First-principles data

Compound, Space group, experimental value, Theory, Result
titanium diselenide (TiSe2), R3m, TiSe2 (P-3m1): volume = 21.60 Å³/atom (diffraction), LDA, volume per atom 20.5 Å^3/atom
Nb3Si5C6Ge2, P3m1, -, rev-vdW-DF2, heat of formation 0.07 eV atom⁻¹
BiAlCl6, R-3, -, SevenNet-0 (machine-learned potential), lowest zone-center optical phonon frequency (negative if imaginary) 51.42 cm^-1
HfAg4Zn, F-43m, -, SOGGA, calculated VBM–CBM gap 0.00 eV
NaAgBaCrV2O8, P3m1, -, PET-OMat-S (machine-learned potential), volume per atom 14.5 Å^3/atom
MgHg2Be2Te5, R3m, -, r²SCAN, direction-averaged hole mass m_h (harmonic mean) 0.272 m_e
vanadium ditelluride (VTe2), R3m, -, rev-vdW-DF2, cell parameter a 3.597 Å; unit-cell edge length c 20.01 Å; ρ 6.799 g/cm³; average nearest-neighbor distance 2.701 Å; shortest Te–neighbor distance in the first coordination shell 2.698 Å; distance from Te to its farthest first-shell neighbor 2.707 Å
CoNi3, I4/mmm, -, PBEsol, volume per atom 10.4 Å^3/atom